{"compound": "Sr₂GaSbTe₅", "space_group": "Cmc2₁", "method": "r2SCAN+rVV10", "Ga-site V_zz [×10²¹ V/m²]": -2.94, "electric field gradient asymmetry η at the gallium nucleus": 0.60, "magnitude of e²qQ/h at the Ga site [MHz]": 12.1, "maximum gallium nuclear quadrupole resonance (NQR) frequency [MHz]": 6.43, "Sb-site V_zz [×10²¹ V/m²]": -6.40, "electric field gradient asymmetry η at the antimony nucleus": 0.17}
{"compound": "TlCuPO₄", "space_group": "C2/c", "method": "r2SCAN+U", "Tl-site V_zz [×10²¹ V/m²]": -10.1, "electric field gradient asymmetry η at the thallium nucleus": 0.58, "Cu-site V_zz [×10²¹ V/m²]": -8.89, "electric field gradient asymmetry η at the copper nucleus": 0.32, "magnitude of e²qQ/h at the Cu site [MHz]": 47.3, "maximum copper nuclear quadrupole resonance (NQR) frequency [MHz]": 24.0}
{"compound": "KNbO3", "space_group": "P4mm", "expt.": "KNbO3 (Amm2): field gradient asymmetry = 0.8 (for Nb)", "method": "r2SCAN", "K-site V_zz [×10²¹ V/m²]": 0.021, "electric field gradient asymmetry η at the potassium nucleus": 0.00, "magnitude of e²qQ/h at the K site [MHz]": 0.031, "maximum potassium nuclear quadrupole resonance (NQR) frequency [MHz]": 0.015, "Nb-site V_zz [×10²¹ V/m²]": 5.73, "electric field gradient asymmetry η at the niobium nucleus": 0.00}
{"compound": "TaMoNi₆", "space_group": "Pmm2", "method": "r2SCAN", "Ta-site V_zz [×10²¹ V/m²]": 7.81, "electric field gradient asymmetry η at the tantalum nucleus": 0.07, "magnitude of e²qQ/h at the Ta site [MHz]": 599, "maximum tantalum nuclear quadrupole resonance (NQR) frequency [MHz]": 128, "Mo-site V_zz [×10²¹ V/m²]": -3.08, "electric field gradient asymmetry η at the molybdenum nucleus": 0.87}
{"compound": "RaFe₂F₇", "space_group": "P-1", "method": "r2SCAN+U", "Ra-site V_zz [×10²¹ V/m²]": -11.5, "electric field gradient asymmetry η at the radium nucleus": 0.67}
{"compound": "LaThTaN₄", "space_group": "I4mm", "method": "r2SCAN", "La-site V_zz [×10²¹ V/m²]": -14.2, "electric field gradient asymmetry η at the lanthanum nucleus": 0.00, "magnitude of e²qQ/h at the La site [MHz]": 70.9, "maximum lanthanum nuclear quadrupole resonance (NQR) frequency [MHz]": 15.2, "Th-site V_zz [×10²¹ V/m²]": -26.7, "electric field gradient asymmetry η at the thorium nucleus": 0.00}
{"compound": "Ba3TiTa4O15", "space_group": "Pc", "method": "r2SCAN", "Ti-site V_zz [×10²¹ V/m²]": 3.99, "electric field gradient asymmetry η at the titanium nucleus": 0.24, "magnitude of e²qQ/h at the Ti site [MHz]": 23.8, "maximum titanium nuclear quadrupole resonance (NQR) frequency [MHz]": 5.07}
{"compound": "La2PdAl3", "space_group": "R-3m", "method": "r2SCAN", "La-site V_zz [×10²¹ V/m²]": 8.09, "electric field gradient asymmetry η at the lanthanum nucleus": 0.00, "magnitude of e²qQ/h at the La site [MHz]": 40.3, "maximum lanthanum nuclear quadrupole resonance (NQR) frequency [MHz]": 8.64, "Pd-site V_zz [×10²¹ V/m²]": -0.40, "electric field gradient asymmetry η at the palladium nucleus": 0.00}
{"compound": "Pb3ZrF10", "space_group": "Cmcm", "method": "r2SCAN", "Zr-site V_zz [×10²¹ V/m²]": -7.52, "electric field gradient asymmetry η at the zirconium nucleus": 0.85, "magnitude of e²qQ/h at the Zr site [MHz]": 32.0, "maximum zirconium nuclear quadrupole resonance (NQR) frequency [MHz]": 8.68}
{"compound": "Zn₄In", "space_group": "Cmcm", "method": "r2SCAN", "In-site V_zz [×10²¹ V/m²]": 3.73, "electric field gradient asymmetry η at the indium nucleus": 0.65, "magnitude of e²qQ/h at the In site [MHz]": 69.6, "maximum indium nuclear quadrupole resonance (NQR) frequency [MHz]": 11.2}
{"compound": "La₂NiP₂", "space_group": "P6₃/mmc", "method": "r2SCAN", "La-site V_zz [×10²¹ V/m²]": -3.64, "electric field gradient asymmetry η at the lanthanum nucleus": 0.00, "magnitude of e²qQ/h at the La site [MHz]": 18.1, "maximum lanthanum nuclear quadrupole resonance (NQR) frequency [MHz]": 3.88, "Ni-site V_zz [×10²¹ V/m²]": 6.89, "electric field gradient asymmetry η at the nickel nucleus": 0.00}
{"compound": "Al₂VCl₈", "space_group": "C2/c", "method": "r2SCAN+U+rVV10", "Al-site V_zz [×10²¹ V/m²]": -1.74, "electric field gradient asymmetry η at the aluminum nucleus": 0.52, "magnitude of e²qQ/h at the Al site [MHz]": 6.16, "maximum aluminum nuclear quadrupole resonance (NQR) frequency [MHz]": 1.76, "V-site V_zz [×10²¹ V/m²]": -0.41, "electric field gradient asymmetry η at the vanadium nucleus": 0.07}